Simulation summary

| crystal | space group | system | method | calculated Eg^dir [eV] | observed |
|---|---|---|---|---|---|
| Zn₃Cd₂SSe₄ | C2, no. 5 | (100)-oriented surface, 4.6 Å thick | PBEsol | 1.222 | - |
| TiSrN₂ | P4/nmm, no. 129 | (100)-oriented surface, 13.5 Å thick | HSE06 | 2.408 | bulk TiSrN2 (P4/nmm): band gap 1.63 eV (polycrystal, optical absorption edge) |
| GaSF | P3m1, no. 156 | atomically thin sheet, 2L | HSE06+D3(BJ) | 1.210 | - |
| Sn₂SrSe₃ | Pmc2₁, no. 26 | (110)-oriented surface, 11.3 Å thick | r²SCAN | 1.038 | - |
| AlCuSeTe | Cc, no. 9 | (010)-oriented surface, 8.2 Å thick | HSE06 | 2.496 | - |
| CoI₃ | R-3, no. 148 | atomically thin sheet, 1-layer slab | HSE12s+SOC | 1.623 | - |
| CaAgAsO4 | I-4 | (100) surface, 11.1 Å film | HSE06 | 3.524 | - |
| beta-ThNa₂F₆ | - | (10-10)-oriented surface, 20.7 Å thick | HSE06 | 8.640 | - |